DFT results

According to r2SCAN+rVV10, La2GeI2 (P3m1) has a volume per atom of 37 A^3/atom. When La2GeI2 (P-3m1) is measured, the volume is 37.29 Å³/atom (diffraction).

At the r2SCAN level, orthorhombic KSrFe4P4 (Cmmm, No. 65) shows a volume per atom of 18 A^3/atom.

According to r2SCAN, MgMo6S8 (R-3) has a volume per atom of 18 A^3/atom.

According to r2SCAN, tetragonal HfVCrGa4 (P4/nmm, No. 129) has a volume per atom of 15 A^3/atom.

According to r2SCAN+rVV10, tetragonal Ta7Mo2Tl (P4/nmm, No. 129) has a volume per atom of 18 A^3/atom.

At the r2SCAN level, hexagonal Hf5AlSn3 (P63/mcm, No. 193) shows a volume per atom of 21 A^3/atom.

At the r2SCAN+rVV10 level, monoclinic dicesium zinc tetrachloride (P21/m, No. 11) shows a volume per atom of 32 A^3/atom.

At the vdW-DF-cx level, monoclinic SrSeCl (P21/c, No. 14) shows a volume per atom of 29 A^3/atom.

According to r2SCAN, Sc2Zr3IrPt2 (Ama2) has a volume per atom of 20 A^3/atom.

At the r2SCAN+rVV10 level, hexagonal Ca2BiI (P63/mmc, No. 194) shows a volume per atom of 35 A^3/atom.

According to r2SCAN, B2 AuZn has a volume per atom of 16 A^3/atom. Experiment gives it a volume of 15.58 Å³/atom (diffraction).

At the r2SCAN+rVV10 level, tetragonal cesium calcium orthophosphate (I-4, No. 82) shows a volume per atom of 22 A^3/atom.